Compound; Space group; Case; Theory; Remark; Result; experiment
Li3Bi; Immm; -; LDA; -; volume 17.6 Å³/atom; -
Ti4GaSn; No. 187; -; HSE06; doubtful: the k-mesh, or the interpolation on it, may be too coarse; density of states within about 0.2 eV of the Fermi level 0.555 states/eV per atom; -
InGa6Sb7; No. 119; -; BEEF-vdW; -; volume 31.6 Å³/atom; -
B19 VPt; No. 51; -; PET-OMAD-S (machine-learned potential); -; bulk modulus 248 GPa; -
GeGaAsSe; No. 156; -; r²SCAN+D3(BJ); -; volume 24.4 Å³/atom; -
AlN; No. 160; -; r²SCAN; -; "density 3.271 g/cm³; mean distance to the nearest neighbour 1.889 Å; lattice constant a 3.094 Å; lattice constant c 37.65 Å; shortest distance from Al to another atom 1.887 Å"; AlN (point group 6mm, P63mc): density = 3.26 g/cm³
Ba2LaTaO6; No. 12; -2% (001) biaxial strain; PBEsol; -; volume 15.5 Å³/atom; -
ZrFeRhGa; No. 216; at 6 gigapascals; PET-OMAD-S (machine-learned potential); without LO-TO splitting; highest zone-center phonon frequency 237 cm-1; -
Ag2AuTlTiSe4; P-42m; -; r²SCAN; without LO-TO splitting; highest zone-center phonon frequency 307 cm-1; -
FeZn3Te4; No. 111; -; HSE06; -; largest spin moment on one atom 3.631 μB; -
TiZn2Sb; No. 123; -; PBEsol; without LO-TO splitting; highest zone-center phonon frequency 222 cm-1; -
WNi2; No. 71; -2% (001) biaxial strain; HSE06; -; theoretical band gap 0.00 eV; -
InTaO4; No. 65; under uniaxial strain of +2% in the [100] direction, other dimensions fixed; HSE06; -; theoretical smallest direct gap 3.944 eV; -
ordered ZnSe0.75Te0.25; No. 25; -; PET-OMat-S (machine-learned potential); -; formation energy -0.64 eV/atom; -
NaLiCs2S2; C2/m; -; MS-PBEl; -; formation energy -1.00 eV/atom; -
Ag2PbGeCl6; No. 146; -; PBEsol; -; "lowest optical phonon at the zone centre (negative if imaginary) 29.51 cm⁻¹; mean electronic relative permittivity 4.776; long-wavelength refractive index (mean over directions) 2.185"; -
CdPd2Cu; No. 225; -; AM05; -; formation energy -0.24 eV/atom; -
WTe2; R3m; -; rev-vdW-DF2; -; "density 9.406 g/cm³; mean distance to the nearest neighbour 2.743 Å; lattice constant a 3.556 Å; lattice constant c 21.24 Å; mean distance from the Te site to its 3 nearest neighbours 2.743 Å"; WTe2 (orthorhombic, Pmn21): density = 9.43 g/cm³ (298 K)
orthorhombic LaScO3; Pnma; +1.6% biaxial strain in the (001) plane, other dimensions held; PBEsol; -; "energy relative to the unstrained cell 7.354 meV/atom; mean in-plane stress, positive in tension 5.438 GPa"; -
pyrite-type SiO2; Pa-3; at 3 GPa; PBE0; -; volume 7.2 Å³/atom; SiO2 (P3221) at ambient pressure: volume = 12.56 Å³/atom (diffraction)
In2S; Cmcm; -1.5% biaxial strain in the (001) plane; r²SCAN; -; lowest optical phonon at the zone centre (negative if imaginary) -46.31 cm⁻¹; -
CaRhZn2; No. 160; -; r²SCAN+SOC; -; "density of states within about 0.2 eV of the Fermi level 0.471 states/eV per atom; mean Fermi velocity 4.720 10⁵ m/s"; -
CaY2Te3; P-3m1; -; PBEsol; -; "density of states within about 0.2 eV of the Fermi level 0.406 states/eV per atom; shear modulus (Hill average) 24.13 GPa; Young's modulus (Hill average) 63.34 GPa; elastic constant C11 86.84 GPa; elastic constant C12 35.85 GPa; elastic constant C13 45.68 GPa"; -
PdNiTe4; P2/m; -; r²SCAN+D3(BJ); -; formation energy -0.29 eV/atom; -
Cu2ZnGeTe3S; Cm; -; sX-LDA; -; theoretical smallest direct gap 0.510 eV; -
MnPd2In; No. 225; -; SOGGA; -; net magnetic moment 1.04 μB/atom; -
Rb2CaMgF6; No. 225; at 3 gigapascals; LDA; without LO-TO splitting; highest zone-center phonon frequency 540 cm-1; -
Hg6Se5Te; P3m1; -; r²SCAN; -; volume 30.6 Å³/atom; -
Ga3PAs2; P3m1; +0.5% uniaxial strain along [0001]; GFN1-xTB (tight binding); -; volume 23.5 Å³/atom; -
Ga2S2Se; No. 9; -1% (001) biaxial strain; Hartree-Fock; -; lowest optical phonon at the zone centre (negative if imaginary) 73.69 cm⁻¹; -
Ti2Ag; No. 139; -; PBEsol; -; "density of states within about 0.2 eV of the Fermi level 0.720 states/eV per atom; mean Fermi velocity 3.319 10⁵ m/s"; -
PbSnS2; No. 26; -; r²SCAN+rVV10; -; volume 25.2 Å³/atom; -